Computed values

Measurements on PbS (Fm-3m) find a shear modulus of 32.6 GPa (galena, 293 K), a Young's modulus of 83.3 GPa (galena), a Poisson's ratio of 0.28 (300 K, ultrasonic pulse-echo), a C11 of 127 GPa (rock salt, 300 K) and a C12 of 28.9 GPa (galena, 298 K). galena (lead(II) sulfide) [Fm-3m] was studied in vdW-DF-cx, where its isotropic shear modulus equals 32.7 GPa, its Young's modulus (isotropic average) equals 83.1 GPa, its orientation-averaged Poisson's ratio equals 0.271, its elastic tensor component C11 equals 152 GPa, its elastic tensor component C12 equals 14.6 GPa and its elastic tensor component C13 equals 14.6 GPa.
alpha-lithium iridate [C2/m] was studied in RPBE, where its isotropic shear modulus equals 52.4 GPa, its Young's modulus (isotropic average) equals 136 GPa, its orientation-averaged Poisson's ratio equals 0.295, its elastic tensor component C11 equals 213 GPa, its elastic tensor component C12 equals 78.1 GPa and its elastic tensor component C13 equals 66.1 GPa.
Within AM05, KAl3S2O14H6 [R-3m] is found to have an isotropic shear modulus of 46.0 GPa, a Young's modulus (isotropic average) of 107 GPa, an orientation-averaged Poisson's ratio of 0.167, an elastic tensor component C11 of 172 GPa, an elastic tensor component C12 of 40.1 GPa and an elastic tensor component C13 of 17.6 GPa.
In experiments on BaZrO3 (Pm-3m), the shear modulus is 103 GPa, the Young's modulus is 243 GPa and the Poisson's ratio is 0.237 (polycrystal, 96% dense, 298 K). cubic barium zirconate was studied in r²SCAN, where its isotropic shear modulus equals 101 GPa, its Young's modulus (isotropic average) equals 250 GPa, its orientation-averaged Poisson's ratio equals 0.245, its elastic tensor component C11 equals 319 GPa, its elastic tensor component C12 equals 85.6 GPa and its elastic tensor component C13 equals 85.6 GPa.
Experiment gives KNiF3 (Pm-3m) a shear modulus of 45.6 GPa (perovskite, 298 K, Hill average of measured single-crystal constants, ultrasonic pulse) and a Poisson's ratio of 0.273 (cubic perovskite, 298 K, Hill average of measured single-crystal elastic constants, ultrasonic pulse). perovskite potassium nickel trifluoride [Pm-3m] was studied in HSE06, where its isotropic shear modulus equals 43.6 GPa, its Young's modulus (isotropic average) equals 111 GPa, its orientation-averaged Poisson's ratio equals 0.273, its elastic tensor component C11 equals 152 GPa, its elastic tensor component C12 equals 46.2 GPa and its elastic tensor component C13 equals 46.2 GPa.
Experimentally, TaC (Fm-3m) has a shear modulus of 220 GPa (B1, 300 K), a Young's modulus of 560 GPa, a Poisson's ratio of 0.24 (experiment of Brown et al. 1966), a C11 of 595 GPa (B1, single crystal, ultrasonics) and a C12 of 150 GPa (B1, single crystal, neutron data). Within HSE06, rock-salt TaC [Fm-3m] is found to have an isotropic shear modulus of 248 GPa, a Young's modulus (isotropic average) of 602 GPa, an orientation-averaged Poisson's ratio of 0.216, an elastic tensor component C11 of 801 GPa, an elastic tensor component C12 of 130 GPa and an elastic tensor component C13 of 130 GPa.
In experiments on KTaO3 (Pm-3m), the shear modulus is 124 GPa, the Young's modulus is 316 GPa, the Poisson's ratio is 0.27, the C11 is 393.6 GPa and the C12 is 103 GPa (cubic, single crystal, 298 K). perovskite KTO was studied in r²SCAN, where its isotropic shear modulus equals 135 GPa, its Young's modulus (isotropic average) equals 334 GPa, its orientation-averaged Poisson's ratio equals 0.234, its elastic tensor component C11 equals 462 GPa, its elastic tensor component C12 equals 82.9 GPa and its elastic tensor component C13 equals 82.9 GPa.
As measured, BaO (Fm-3m) has a shear modulus of 36.7 GPa, a Poisson's ratio of 0.297 (isotropic average of measured elastic constants), a C11 of 121 GPa (rocksalt) and a C12 of 49 GPa. Within revPBE+D3, NaCl-type barium oxide is found to have an isotropic shear modulus of 36.4 GPa, a Young's modulus (isotropic average) of 93.1 GPa, an orientation-averaged Poisson's ratio of 0.280, an elastic tensor component C11 of 124 GPa, an elastic tensor component C12 of 43.9 GPa and an elastic tensor component C13 of 43.9 GPa.